Computed values

* W2VHf in F-43m, No. 216: HSE06 hybrid DFT volume 16.3 Å³ per atom
* Au6LiAg in Cmmm: HSE06 hybrid DFT volume 17.1 Å³ per atom
* VNbMgO2F8 in Cm, No. 8, +2.4% uniaxial strain along [100]: HSE06+D3(BJ) volume 14.9 Å³ per atom
* Au5Pt in Cmmm, No. 65, -3.6% biaxial strain in the (100) plane: EAM (force field) volume 17.3 Å³ per atom
* Ca4GeAs in P4/mmm, No. 123: optB88-vdW volume 29.2 Å³ per atom
* LaCu2Pt3 in Cmmm: r2SCAN+SOC volume 17.3 Å³ per atom
* RhLa2 in Fm-3m, No. 225: DFT-LDA volume 27.5 Å³ per atom
* CuPt in Pmmn, No. 59: PET-OMAD-S (machine-learned potential) volume 13.4 Å³ per atom
* MnTi3 in Immm, No. 71, at 3 GPa: HSE06 hybrid DFT volume 14.8 Å³ per atom
* Pt2NbSSe5 in P3m1, No. 156: rVV10 volume 22.2 Å³ per atom
* AgCdScY in F-43m, No. 216: DFT-LDA volume 21.3 Å³ per atom
* InGa4Sb5 in R3m, at 6 GPa: DFT (PBEsol) volume 27.0 Å³ per atom
* Ag2CuCoSr4N2 in I4/mmm, No. 139: SevenNet-l3i5 (machine-learned potential) volume 22.6 Å³ per atom
* Sr4SbTe2Cl in I4/mmm, -1.2% biaxial strain in the (100) plane: SevenNet-0+D3(BJ) (machine-learned potential) volume 34.7 Å³ per atom
* diyttrium carbide electride, -1.6% biaxial strain in the (0001) plane: optB88-vdW volume 22.1 Å³ per atom [measured: unstrained Y2C (R-3m): volume = 22.71 Å³/atom (diffraction)]
* Pd2Au in Fm-3m, No. 225: SevenNet-0 (machine-learned potential) volume 19.8 Å³ per atom
* NiAs-type niobium monosulfide, started as NiAs type: HSE06 hybrid DFT volume 15.2 Å³ per atom [measured: volume = 15.42 Å³/atom (diffraction)]
* V2Ag2MgBaO8 in P-3, No. 147, +1.5% uniaxial strain along [1-100]: DFT (PBEsol) volume 13.4 Å³ per atom
* WNb2TaO6 in R3, No. 146: r2SCAN+D3(BJ)-ATM volume 11.2 Å³ per atom
* Ba4B2O6BrCl in P3m1: HISS+SOC volume 20.3 Å³ per atom
* BiIrZr in F-43m, No. 216: PET-OMAD-S (machine-learned potential) volume 21.9 Å³ per atom
* ordered Mg0.75Zn0.25S in R-3m, No. 166: r2SCAN+D4 volume 17.1 Å³ per atom
* AuRbC2 in P4/mmm, No. 123: HSE06 hybrid DFT volume 27.0 Å³ per atom
* Bi2As2STe5 in R3m, No. 160: rVV10 volume 31.0 Å³ per atom
* ordered ZnS0.5Te0.5 in P-4m2, No. 115, -0.8% uniaxial strain along [001]: r2SCAN meta-GGA volume 23.8 Å³ per atom
* ordered W0.75Mo0.25C in P-6m2, No. 187: r2SCAN meta-GGA volume 10.4 Å³ per atom
* zinc-blende InSb in F-43m: r2SCAN meta-GGA volume 35.3 Å³ per atom [measured: volume = 33.98 Å³/atom (diffraction)]
* LiNbO2 in P63/mmc: r2SCAN meta-GGA volume 9.5 Å³ per atom [measured: volume = 9.66 Å³/atom (diffraction)]
* Na4AuHCl2 in P2/m: r2SCAN+D3(BJ)-ATM volume 21.5 Å³ per atom
* SrBa2SeO6 in Fm-3m, No. 225: DFT (PBEsol) volume 14.5 Å³ per atom
* AgZnScY in F-43m, No. 216: PET-OMat-S (machine-learned potential) volume 21.7 Å³ per atom
* aluminum selenide in P3m1, No. 156: PET-MAD-S 1.6+D3(BJ) (machine-learned potential) volume 22.8 Å³ per atom [measured: Al2Se3 (Cc): volume = 24.63 Å³/atom (diffraction)]